Calculated properties

[vdW-DF2] triclinic C6H2B2Cl2O4 in P-1, under 6 GPa pressure: volume = 10.7 Å³ per atom; vs measured: C6H2B2Cl2O4 (P-1) at ambient pressure: volume 13.04 Å³/atom (100 K, diffraction)
[DFT-LDA] rhombohedral Ag6Pd in R-3 (remark: doubtful: it includes the strain energy of another functional's geometry): formation energy = 0.00 eV per atom